{"compound": "ordered Si0.5Ge0.5", "space_group": "Imm2", "system": "lattice parameters set to SiSn values", "method": "GFN1-xTB (tight binding)", "GH [GPa]": 23.09, "E_Hill [GPa]": 60.22, "Voigt-Reuss-Hill Poisson ratio ν_VRH": 0.304, "longitudinal wave velocity of the polycrystalline aggregate [km s⁻¹]": 5.303, "isotropic aggregate VS [km s⁻¹]": 2.813, "elastic-constant Debye temperature TD [K]": 305.8}
{"compound": "In3Sr2As3", "space_group": "P4mm", "system": "lattice parameters set to Ca2In3As3 values", "method": "PBEsol", "remark": "doubtful", "electronic density of states near the Fermi level (within about 0.2 eV) [states/eV per atom]": 0.259}
{"compound": "FeCuBaYO5", "space_group": "P4mm", "system": "[001] axis strained uniaxially by +1.5%", "method": "LDA", "unit cell dimension a [angstrom]": 3.810, "unit-cell edge length c [angstrom]": 7.472, "density ρ [g cm⁻³]": 6.517, "mean distance to the closest neighbouring atom [angstrom]": 2.039, "d_min(Fe–first shell) [angstrom]": 1.838, "longest Fe–neighbour distance in the first coordination sphere [angstrom]": 1.938, "measured": "unstrained FeCuBaYO5 (P4mm): a = 3.867, c = 7.656 Å"}
{"compound": "MnCdO2", "space_group": "C2/m", "method": "PBE+U", "largest on-site spin moment [Bohr magnetons]": 4.519}
{"compound": "TaP", "space_group": "P-6m2", "system": "biaxially strained by +1.2% in the (0001) plane", "method": "PET-OMat-S (machine-learned potential)", "V/N [Å3/atom]": 16}
{"compound": "CuAl", "space_group": "P-6m2", "system": "-2.25% uniaxial strain along [0001]", "method": "rVV10", "V/N [Å3/atom]": 14, "measured": "unstrained CuAl (C2/m): volume 14.03 Å³/atom (diffraction)"}
{"compound": "Sn2Si2CGe3", "space_group": "Amm2", "system": "[010] axis strained uniaxially by +1.5%", "method": "LDA", "V/N [Å3/atom]": 21}
{"compound": "ordered Ga0.25Al0.75N", "space_group": "P-43m", "method": "CHGNet 0.3.0 (machine-learned potential)", "lowest zone-center optical phonon frequency (negative if imaginary) [cm⁻¹]": 220.1}
{"compound": "Cd3SeTe2", "space_group": "I-4m2", "method": "PBEsol", "unit cell dimension a [angstrom]": 4.507, "unit-cell edge length c [angstrom]": 18.98, "density ρ [g cm⁻³]": 5.782, "mean distance to the closest neighbouring atom [angstrom]": 2.734, "d_min(Te–first shell) [angstrom]": 2.796, "longest Te–neighbour distance in the first coordination sphere [angstrom]": 2.798}
{"compound": "24R-SiC", "method": "PET-MAD-S 1.6 (machine-learned potential)", "V/N [Å3/atom]": 10, "measured": "volume 10.37 Å³/atom (24-layer polytype, diffraction)"}
{"compound": "calcite-type InBO3", "space_group": "R-3c", "system": "biaxially strained by -0.5% in the (0001) plane", "method": "PBEsol", "lattice strain perpendicular to the (0001) planes [%]": 0.622}
{"compound": "HfZr2Nb2N5", "space_group": "I4mm", "method": "MS2", "electronic density of states near the Fermi level (within about 0.2 eV) [states/eV per atom]": 0.346}